First-principles data

With RPBE, we obtain for β-gallium oxide a formation energy of -1.66 eV per atom. As measured, it has a formation enthalpy of -1089.1 kJ/mol (monoclinic, 298 K).

Calculations on ICl (iodine monochloride) in P21/c with r2SCAN-L yield a formation energy of -0.20 eV per atom. As measured, it has a formation enthalpy of -35 kJ/mol, or -0.181 eV/atom (monoclinic).

Calculations on Cd4As2Br3 in Pa-3 with vdW-DF2 yield a formation energy of -0.55 eV per atom.

With r2SCAN0, we obtain for CoGa3 in P42/mnm a formation energy of -0.07 eV per atom. In the lab, it shows a formation enthalpy of -117.6 kJ/mol (powder, 298 K, direct synthesis calorimetry).

Calculations on KH3Se2O6 (potassium trihydrogen selenite) in Pbcn with PBEsol yield a formation energy of -1.13 eV per atom. Experiment gives it a formation enthalpy of -1329.1 kJ/mol, or -1.1479 eV/atom (polycrystal, 298.15 K, solution calorimetry).

With r2SCAN, we obtain for spinel LiTi2O4 in Fd-3m a formation energy of -3.10 eV per atom.

With SCAN, we obtain for beta-magnesium molybdate in C2/m a formation energy of -2.52 eV per atom. Experimentally, it has a formation enthalpy of -329.9 kcal/mol (298 K).

Calculations on CaMg2Bi2 in P-3m1 with LAK yield a formation energy of -0.51 eV per atom.

Calculations on TiFe in Pm-3m with PBE yield a formation energy of -0.43 eV per atom. As measured, TiFe (Pm-3m) has a formation enthalpy of -45 kJ/mol (298 K, solution calorimetry in liquid Al).

Calculations on NaBa2Cu3S5 in C2/m with PBE yield a formation energy of -1.02 eV per atom.

Calculations on UO2 (uranium dioxide) in Fm-3m with r2SCAN+rVV10, corrected for spin-orbit coupling yield a formation energy of -3.70 eV per atom. Experimentally, it has a formation enthalpy of -3.7484 eV/atom (uraninite, 298.15 K, combustion calorimetry).

With PBE, we obtain for Th7Rh3 in P63mc a formation energy of -0.58 eV per atom. Experimentally, it has a formation enthalpy of -757.3 kJ/mol (hexagonal, 298 K).

Calculations on Ag7AsS6 in P213 with r2SCANh yield a formation energy of -0.18 eV per atom. In experiments on Ag7AsS6 (P213), the formation enthalpy is -201.9 kJ/mol (powder, 298 K, EMF with solid electrolyte).

Calculations on BaFe2Se3 in Pnma with PBE0 yield a formation energy of -1.18 eV per atom.

With SCAN, we obtain for spinel CdCr2S4 in Fd-3m a formation energy of -1.03 eV per atom.

With HSE06, we obtain for SmPd2Al3 in P6/mmm a formation energy of -0.98 eV per atom.

With OFR2, we obtain for rock-salt thorium mononitride in Fm-3m a formation energy of -1.72 eV per atom. In experiments on it, the formation enthalpy is -389 kJ/mol, or -2.02 eV/atom (NaCl type).

With PBE, we obtain for Cr5B3 in I4/mcm a formation energy of -0.42 eV per atom. In experiments on it, the formation enthalpy is -248.9 kJ/mol (tetragonal, 298 K).

Calculations on H3PO4 (phosphoric acid) in P21/c with vdW-DF2 yield a formation energy of -1.47 eV per atom. In the lab, H3PO4 (P21/c) shows a formation enthalpy of -1279 kJ/mol (298.15 K).

With r2SCAN+D4, we obtain for Ba(IO3)2·H2O in C2/c a formation energy of -1.15 eV per atom. In the lab, Ba(IO3)2·H2O (C2/c) shows a formation enthalpy of -1322 kJ/mol for BaH2I2O7 (compiled standard thermodynamic table).

Calculations on CdMoTeO6 (cadmium telluromolybdate) in P-421m with vdW-DF2 yield a formation energy of -1.74 eV per atom.

Calculations on CuAl2-type iron digermanide with PBE0 yield a formation energy of 0.09 eV per atom.

Calculations on Rb3Sb2Br9 in P-3m1 with revPBE+D3 yield a formation energy of -1.18 eV per atom.

Calculations on BeBr2 in Ibam with PET-OMATPES (a learned potential that was trained on r2SCAN), at its own relaxed structure and not DFT's yield a formation energy of -1.18 eV per atom. In experiments on it, the formation enthalpy is -88.4 kcal/mol (298 K).

Calculations on TbN (terbium nitride) in Fm-3m with B3LYP yield a formation energy of -1.79 eV per atom. Experiment gives it a formation enthalpy of -332 kJ/mol (rock salt).

Calculations on Re4Si7 in Cm with RPBE yield a formation energy of -0.38 eV per atom.

Calculations on magnesium metasilicate ilmenite with PBE0 yield a formation energy of -2.83 eV per atom. In experiments on MgSiO3 (R-3), the formation enthalpy is -1486.6 kJ/mol, or -3.0815 eV/atom (ilmenite, 298.15 K).

Calculations on MnP-type rhodium germanide with r2SCAN+D3 yield a formation energy of -0.58 eV per atom. As measured, RhGe (Pnma) has a formation enthalpy of -113.8 kJ/mol (direct synthesis calorimetry).

Calculations on demicheleite-(Br) (bismuth sulfobromide) in Pnma with r2SCAN+D3 yield a formation energy of -0.65 eV per atom. Measurements on it find a formation enthalpy of -168 kJ/mol, or -0.581 eV per atom (give or take 0.02, at 298 K, from decomposition pressures).

With PET-OMat (a learned potential that was trained on PBE), at its own relaxed structure and not DFT's, we obtain for BeI2 in I41/acd a formation energy of -0.58 eV per atom. As measured, BeI2 (phase not stated) has a formation enthalpy of -192.5 kJ/mol (298.15 K).

With r2SCAN, we obtain for calcite (calcium carbonate) a formation energy of -2.43 eV per atom. Experimentally, CaCO3 (R-3c) has a formation enthalpy of -1207 kJ/mol (trigonal).

Calculations on CoB (cobalt monoboride) in Pnma with r2SCAN+rVV10 yield a formation energy of -0.30 eV per atom.